Computed values

| Formula | Space group | Case | experiment | Functional | Atomic volume [Å³/atom] |
|---|---|---|---|---|---|
| ordered MgSe₀.₅Te₀.₅ | #122 | +1.5% (100) biaxial strain | - | DFT (PBEsol) | 29.8 |
| ZnSrSeO₅ | #15 | - | - | PET-OMat-S (machine-learned potential) | 12.9 |
| MgBiSbF12 | P1 | +3% biaxial strain in the (001) plane | - | rVV10 | 14.2 |
| NbCdGa2 | P4/mmm | - | - | DFT (PBEsol) | 16.7 |
| PbMgF₆ | #148 | - | - | DFT (PBEsol) | 11.6 |
| AlPt₂V | #225 | - | - | r2SCAN+rVV10 | 14.7 |
| Al₅Ag | #1 | - | - | MACE-MPA-0 (machine-learned potential) | 16.7 |
| YLaO₂H₂ | #115 | - | - | MS1 | 13.7 |
| Al5As3Sb2 | Imm2 | +3% biaxial strain in the (001) plane | - | DFT (PBEsol) | 26.0 |
| Rb2CuAgZn2Se4 | C2/m | -1.6% uniaxial strain along [100] | - | MACE-MPA-0+D3(BJ) (machine-learned potential) | 26.2 |
| Sn₂ZrTe₆ | #12 | - | - | HSE06+D3(BJ) | 29.4 |
| ScBiSbInO₆ | #146 | at 4 GPa | - | SevenNet-0 (machine-learned potential) | 13.8 |
| Zn₃Mg₂S₂Se₃ | #160 | - | - | SOGGA | 22.3 |
| V5Au | Cmmm | - | - | DFT-LDA | 13.2 |
| ordered Si₀.₄Ge₀.₆ | #160 | - | - | PET-OMAD-S (machine-learned potential) | 21.5 |
| SnBe₂GeAs₄ | #82 | -1% (001) biaxial strain | - | DFT (r2SCAN) | 20.7 |
| spinel Ga₂ZnO₄ | #227 | [111] axis strained uniaxially by -1% | - | DFT (PBEsol) | 10.3 |
| PtTa₃N | #221 | - | - | BEEF-vdW | 15.1 |
| W₃TaTi₂ | #65 | - | - | EAM (force field) | 16.7 |
| ScAu4 | I4/m | - | - | DFT (r2SCAN) | 17.7 |
| Hf₄N₄At₃Br | #42 | - | - | HSE06+D3(BJ) | 23.2 |
| Nb₂TiB₄ | #71 | - | - | DFT (r2SCAN) | 10.2 |
| B6P2AsSb3 | P3m1 | - | - | PET-OMat-S (machine-learned potential) | 15.4 |
| Sn₂Se | #194 | - | - | MACE-MPA-0 (machine-learned potential) | 27.1 |
| ordered Sn₀.₅Ge₀.₂₅Si₀.₂₅ | #115 | - | - | DFT (PBEsol) | 27.8 |
| Pt₃Mo | #139 | - | - | DFT (PBEsol) | 14.9 |
| Hg2SSe | I-42d | - | - | hybrid DFT (HSE06) | 27.6 |
| rhombohedral Bi₂Te₃ | #166 | - | volume = 33.95 Å³/atom (diffraction) | SCAN+rVV10 | 34.2 |
| CaScPt2Al | I-4m2 | - | - | DFT (PBEsol) | 20.0 |
| InGaSTe | P3m1 | - | - | HSE06+D3(BJ) | 26.9 |
| NbRh2 | Cmmm | - | - | PET-OMat-S (machine-learned potential) | 15.3 |
| Be2Si2P3As | C2 | - | - | hybrid DFT (HSE06) | 17.1 |